First-principles data

ZrFe4Ni [#216] / r2SCAN meta-GGA / volume 13 Å³ per atom
SrGaBi2 [#129] / r2SCAN+rVV10 / volume 30 Å³ per atom
KPbTiCl6 [Cc] / r2SCAN+U+rVV10 / volume 26 Å³ per atom
Sc2CoCu [#225] / r2SCAN meta-GGA / volume 16 Å³ per atom
Ba3MgIn3 [#12] / r2SCAN meta-GGA / volume 38 Å³ per atom
Mg3RhPd2In3 [#189] / r2SCAN meta-GGA / volume 18 Å³ per atom
Ni2RuPdAl4 [#166] / r2SCAN meta-GGA / volume 13 Å³ per atom
CsCrUO6 [#14] / r2SCAN+U / volume 17 Å³ per atom [lab value: volume 17.05 Å³/atom (293 K, diffraction)]
SrPd3Ge2 [#74] / r2SCAN meta-GGA / volume 19 Å³ per atom
WIr3Ga2 [P4/mmm] / r2SCAN meta-GGA / volume 14 Å³ per atom
Ba6Sb2AsN [#14] / r2SCAN+rVV10 / volume 38 Å³ per atom
La2Pd3Ga5 [Ibam] / r2SCAN meta-GGA / volume 20 Å³ per atom